zirconium ruthenium phosphide (ZrRuP) (space group Pnma), +1% uniaxial strain parallel to [001]; r2SCAN; D(E) averaged from about 0.4 eV below to about 0.4 eV above E<sub>F</sub>: 0.528 states/eV per atom; strain-induced change in total energy: 1.383 meV per atom; uniaxial stress (+ tensile, − compressive): 2.749 GPa
NbMoS<sub>4</sub> (space group P-3m1), (0001)-plane biaxial strain: -1.6%; r2SCAN+D3(BJ); cell volume per atom: 18.1 Å³/atom
rock-salt strontium monoselenide (space group Fm-3m); GW (G₀W₀@LDA); calculated band-gap energy: 3.27 eV [measured: band gap 3.81 eV (single crystal, optical spectra)]
zinc-blende BP (space group F-43m), +3% biaxial strain in the (001) plane, other dimensions held; PBEsol; strain-induced change in total energy: 25.71 meV per atom; average in-plane normal stress (+ tensile, − compressive): 11.34 GPa
LaSi<sub>2</sub>TaO<sub>8</sub> (space group I-4m2); SevenNet-0+D3(BJ) (machine-learned potential); softest optical mode frequency at q = 0 (negative if unstable): 89.81 cm⁻¹
HfTiMoN<sub>3</sub> (space group P3m1), (11-20)-plane biaxial strain: -4.5%; PBEsol; D(E) averaged from about 0.2 eV below to about 0.2 eV above E<sub>F</sub>: 0.455 states/eV per atom; strain-induced change in total energy: 61.50 meV per atom; average in-plane normal stress (+ tensile, − compressive): -17.31 GPa
Sr2RuNbO6 (space group C2/m), +1% uniaxial strain along [010]; PBEsol; d<sub>max</sub> from Nb to its first coordination shell: 1.979 Å; average transverse strain: -0.305 %
Li<sub>6</sub>SiWTe<sub>8</sub> (space group P-42m), (001)-plane biaxial strain: -0.8%; PBE; unit-cell parameter a: 6.618 Å; cell length c: 13.15 Å; ρ: 3.674 g/cc; mean nearest-neighbor separation: 2.630 Å; minimum first-shell distance around Te: 2.554 Å; d<sub>max</sub> from Te to its first coordination shell: 2.859 Å